DFT results

Q: What does DFT (PBE) give for chromium vanadate-III (remark: not the ground state)?
A: The maximum local spin moment is 2.914 μ_B.
Measurements on it find an ordered moment of 2.1 μB (powder, for Cr, 4.2 K, low-resolution neutron diffraction).